{"compound": "Cd4Bi6ICl", "space_group": "C2", "method": "r2SCAN meta-GGA", "volume [Å³/atom]": 36.0}
{"compound": "tetragonal ZrCo₂SrO₆", "space_group": "P4/mmm", "method": "optB88-vdW", "volume [Å³/atom]": 10.4}
{"compound": "monoclinic ordered Ga₀.₅In₁.₅O₃", "space_group": "Cm", "system": "+1.6% equibiaxial strain in (001)", "method": "DFT (PBE)", "a-axis lattice constant [Å]": 11.82, "lattice parameter b [Å]": 3.352, "c-axis lattice parameter [Å]": 7.190, "volumetric mass density [g cm⁻³]": 6.229, "mean NN distance [Å]": 2.033, "shortest bond length from In to its first coordination sphere [Å]": 2.050}
{"compound": "TiO2", "space_group": "P6222", "system": "-2% biaxial strain in the (10-10) plane", "method": "DFT (PBE)", "remark": "doubtful", "hole conductivity effective mass (directional harmonic mean) [m_e]": 1.611, "experiment": "unstrained TiO2 (anatase, I41/amd): hole mass 0.8 m_e (298 K)"}
{"compound": "SnSrRu2O6", "space_group": "Imm2", "method": "SevenNet-0 (machine-learned potential)", "ΔHf [eV atom⁻¹]": -1.42}
{"compound": "tetragonal ordered SrZr₀.₅Hf₀.₅O₃", "space_group": "I4/m", "method": "MACE-MPA-0 (machine-learned potential)", "lowest zone-centre optic mode frequency (negative when imaginary) [cm-1]": -84.95}
{"compound": "B2 IrLu", "method": "DFT-LDA", "remark": "doubtful", "N(E) within ~0.2 eV of EF [states/eV per atom]": 0.203, "average Fermi velocity [10⁵ m/s]": 2.423}
{"compound": "AgHZnP2O7", "space_group": "P-1", "method": "PBE+D3", "calculated VBM–CBM gap [eV]": 2.63}
{"compound": "Co3NiGe4", "space_group": "R3", "system": "-0.8% biaxial strain in the (0001) plane", "method": "DFT (PBEsol)", "energy difference ΔE with respect to the unstrained lattice [meV per atom]": 1.550, "mean in-plane stress (negative in compression) [GPa]": -2.616}
{"compound": "rhombohedral scandium orthoaluminate", "space_group": "R3c", "method": "PW91", "elastic-constant Debye temperature TD [K]": 776.0}
{"compound": "rhombohedral InBBi₂", "space_group": "R3m", "method": "DFT-LDA", "N(E) within ~0.2 eV of EF [states/eV per atom]": 0.485, "average Fermi velocity [10⁵ m/s]": 6.939}
{"compound": "MgCdZn2S4", "space_group": "P3m1", "system": "+0.5% biaxial strain in the (0001) plane", "method": "DFT (PBEsol)", "a-axis lattice constant [Å]": 3.930, "c-axis lattice parameter [Å]": 12.87, "volumetric mass density [g cm⁻³]": 3.818, "mean NN distance [Å]": 2.377, "shortest bond length from S to its first coordination sphere [Å]": 2.320, "longest S–neighbour distance in the first coordination sphere [Å]": 2.516}
{"compound": "WMoS4", "system": "sheet, +3% uniaxial strain in its plane, at right angles to a shortest lattice vector, other dimensions held", "method": "PET-OMat-S (machine-learned potential)", "energy difference ΔE with respect to the unstrained lattice [meV per atom]": 10.03, "2D uniaxial stress σ (positive in tension) [N/m]": 3.571}
{"compound": "cubic SnCs₄S₄", "space_group": "P4̄3m", "system": "+3.6% equibiaxial strain in (001)", "method": "PET-OMat-S (machine-learned potential)", "energy difference ΔE with respect to the unstrained lattice [meV per atom]": 4.917, "mean in-plane stress (negative in compression) [GPa]": 0.507}
{"compound": "tetragonal Mg₁₄LiSbO₁₆", "space_group": "P4/mmm", "system": "-1.5% equibiaxial strain in (110)", "method": "PET-OMAD-S (machine-learned potential)", "volume [Å³/atom]": 9.6}
{"compound": "YAgSe2", "space_group": "P212121", "method": "mBJ", "average electron effective mass [m_e]": 1.14}
{"compound": "monoclinic ordered GdAl₀.₅Ga₀.₅O₃", "space_group": "Cm", "method": "DFT (PBEsol)", "highest spin moment of any atom [Bohr magnetons]": 6.691}
{"compound": "trigonal NiPtFe", "space_group": "P3m1", "system": "+2% equibiaxial strain in (0001)", "method": "DFT (PBEsol)", "N(E) within ~0.2 eV of EF [states/eV per atom]": 0.910, "average Fermi velocity [10⁵ m/s]": 3.795, "spin polarization around the Fermi energy [%]": -59.85, "highest spin moment of any atom [Bohr magnetons]": 2.847, "energy difference ΔE with respect to the unstrained lattice [meV per atom]": 12.94, "mean in-plane stress (negative in compression) [GPa]": 8.313}
{"compound": "orthorhombic Zr₂PbSnO₆", "space_group": "Pmm2", "method": "DFT-LDA", "ΔHf [eV atom⁻¹]": -2.81}
{"compound": "tetragonal Al₃AgLa", "space_group": "I4mm", "method": "SevenNet-0 (machine-learned potential)", "volume [Å³/atom]": 21.3}
{"compound": "tetragonal niobium monophosphide", "space_group": "I4₁md", "system": "+0.75% equibiaxial strain in (100)", "method": "DFT (PBE)", "energy difference ΔE with respect to the unstrained lattice [meV per atom]": 1.835, "mean in-plane stress (negative in compression) [GPa]": 2.330}
{"compound": "PdAuSn8", "space_group": "C222", "system": "+0.75% biaxial strain in the (001) plane", "method": "MACE-MPA-0 (machine-learned potential)", "energy difference ΔE with respect to the unstrained lattice [meV per atom]": 0.685, "mean in-plane stress (negative in compression) [GPa]": 0.571}
{"compound": "orthorhombic CoLi₂Cl₄", "space_group": "Cmmm", "system": "under uniaxial strain of +1.6% in the [100] direction, other dimensions fixed", "method": "DFT (PBE)", "highest spin moment of any atom [Bohr magnetons]": 2.549, "energy difference ΔE with respect to the unstrained lattice [meV per atom]": 0.603, "σ (uniaxial, tension positive) [GPa]": 0.594, "experiment": "unstrained CoLi2Cl4 (Cmmm): ordered moment 2.1 μB (for Co, 1.5 K, zero-field neutron powder diffraction)"}
{"compound": "YCoO3", "space_group": "R-3c", "method": "DFT (PBEsol)", "volumetric mass density [g cm⁻³]": 6.517, "mean NN distance [Å]": 1.961, "a-axis lattice constant [Å]": 5.337, "c-axis lattice parameter [Å]": 12.14, "average of the 9 shortest interatomic distances from the Y site [Å]": 2.456}
{"compound": "MgCd3Zn3Se7", "space_group": "R3m", "method": "PBE+D3(BJ)", "volume [Å³/atom]": 25.7}
{"compound": "monoclinic PdHfTe₄", "space_group": "P2/m", "method": "rVV10", "lowest zone-centre optic mode frequency (negative when imaginary) [cm-1]": -51.77}
{"compound": "cubic MoHfCaO₆", "space_group": "F4̄3m", "method": "DFT (PBE)", "remark": "without LO-TO splitting", "highest phonon wavenumber at q = 0 (without LO–TO splitting) [cm-1]": 921}
{"compound": "cubic PdCdLi₂", "space_group": "Fm3̄m", "method": "DFT (PBE)", "N(E) within ~0.2 eV of EF [states/eV per atom]": 0.325}
{"compound": "SnVSe₃S", "system": "two-dimensional (2D) nanosheet, biaxial strain ε∥ = -0.8%", "method": "DFT (PBE)", "net spin moment [μ_B/atom]": 0.15}
{"compound": "rhombohedral ordered Zn₀.₅Cd₀.₅GeO₃", "space_group": "R3", "method": "DFT (PBE)", "ΔHf [eV atom⁻¹]": -1.47}
{"compound": "orthorhombic ZrAlLuO₅", "space_group": "Amm2", "system": "at p = 6 GPa", "method": "MS2", "average electron effective mass [m_e]": 0.64}
{"compound": "orthorhombic TlCsBrF₂", "space_group": "Imm2", "system": "uniaxial strain ε = -1% along [001]", "method": "MACE-MPA-0+D3(BJ) (machine-learned potential)", "energy difference ΔE with respect to the unstrained lattice [meV per atom]": 0.125, "σ (uniaxial, tension positive) [GPa]": -0.153}